Calculated properties

1. C12H12Br3N2Sb [P-1, #2]: HSE06 computed direct band gap 3.36 eV, computed energy gap including spin-orbit interaction 3.32 eV, computed minimum vertical band gap in the presence of SOC 3.32 eV
2. Rb3NpSe4 [P2/c, #13]: HSE06 computed direct band gap 1.07 eV
3. Cs2Sc2ZrSe6 [C2/m]: HSE06 computed direct band gap 2.56 eV, computed energy gap including spin-orbit interaction 1.71 eV, computed minimum vertical band gap in the presence of SOC 2.38 eV
4. KLaSi(CN2)4 [P21212]: HSE06 computed direct band gap 5.29 eV, computed energy gap including spin-orbit interaction 5.22 eV
5. MgNbRuAl [F-43m, #216]: HSE06 computed direct band gap 1.65 eV, computed energy gap including spin-orbit interaction 0.81 eV
6. KGdMnTe3 [Cmcm, #63]: HSE06 computed direct band gap 2.30 eV, computed energy gap including spin-orbit interaction 1.95 eV
7. Ba3Pb2(BO3)3Cl [C2221, #20]: HSE06 computed direct band gap 4.44 eV, computed energy gap including spin-orbit interaction 3.92 eV, computed minimum vertical band gap in the presence of SOC 3.95 eV
8. weberite-type La3TaO7: HSE06 computed direct band gap 5.13 eV, computed energy gap including spin-orbit interaction 5.00 eV, computed minimum vertical band gap in the presence of SOC 5.09 eV [expt.: band gap = 4.6 eV (orthorhombic weberite)]
9. MgAl2Se4 [I-42m, #121]: HSE06 computed direct band gap 3.19 eV, computed energy gap including spin-orbit interaction 3.09 eV
10. RbEuAsS3 [P21/c]: HSE06 computed direct band gap 2.08 eV [expt.: band gap = 2.0 eV]
11. ThV2O6 [C2/m, #12]: HSE06 computed direct band gap 2.77 eV, computed energy gap including spin-orbit interaction 2.66 eV
12. C9H8Cl2O [P21/c, #14]: HSE06 computed direct band gap 3.89 eV, computed energy gap including spin-orbit interaction 3.75 eV
13. In5GaS7 [P21/m]: HSE06 computed direct band gap 1.12 eV, computed energy gap including spin-orbit interaction 1.12 eV
14. LiGaZrCl6 [P-31c, #163]: HSE06 computed direct band gap 3.20 eV, computed energy gap including spin-orbit interaction 2.96 eV
15. GdYO2S [P3m1]: r2SCAN computed direct band gap 3.50 eV
16. Bi2SnS4 [C2/m, #12]: HSE06 computed direct band gap 1.00 eV, computed energy gap including spin-orbit interaction 0.32 eV, computed minimum vertical band gap in the presence of SOC 0.54 eV [expt.: Bi2SnS4 (hexagonal): band gap = 0.54 eV]